{"compound": "BaRhAg2", "space_group": "R-3m, #166", "method": "DFT-HSE06", "cell volume per atom [Å³/atom]": 25.6}
{"compound": "K4Na2Li2TeSe3", "space_group": "Fmm2, #42", "method": "optB88-vdW", "cell volume per atom [Å³/atom]": 28.1}
{"compound": "ScInW2N6", "space_group": "Pm, #6", "method": "HSEsol", "cell volume per atom [Å³/atom]": 13.8}
{"compound": "BaB2PbO6", "space_group": "R-3, #148", "system": "(10-10)-plane biaxial strain: +3%", "method": "DFT-r2SCAN", "cell volume per atom [Å³/atom]": 14.2}
{"compound": "PdCuAsSe", "space_group": "P4/nmm, #129", "method": "DFT-PBEsol", "cell volume per atom [Å³/atom]": 21.6}
{"compound": "AuGeSb", "space_group": "P3m1, #156", "method": "DFT-PBEsol", "cell volume per atom [Å³/atom]": 21.5}
{"compound": "CdGaSbSe", "space_group": "R3m, #160", "system": "(0001)-plane biaxial strain: -2%", "method": "DFT-r2SCAN", "cell volume per atom [Å³/atom]": 28.1}
{"compound": "RbAgTe", "space_group": "P-6m2, #187", "method": "r²SCAN+SOC", "cell volume per atom [Å³/atom]": 34.8}
{"compound": "HfZr2TiN4", "space_group": "P-6m2", "method": "HSEsol", "cell volume per atom [Å³/atom]": 11.0}
{"compound": "karelianite (vanadium trioxide)", "system": "(10-10)-plane biaxial strain: -1.2%", "method": "HSEsol", "cell volume per atom [Å³/atom]": 9.8, "experimental value": "unstrained V2O3 (R-3c): volume = 9.86 Å³/atom (diffraction)"}
{"compound": "B19 TiAu", "space_group": "Pmma, #51", "method": "EAM (force field)", "cell volume per atom [Å³/atom]": 17.9, "experimental value": "TiAu (Pm-3m): volume = 17.23 Å³/atom (diffraction)"}
{"compound": "ordered TiCd0.75Hg0.25", "space_group": "I4/mmm, #139", "method": "DFT-PBEsol", "cell volume per atom [Å³/atom]": 17.9}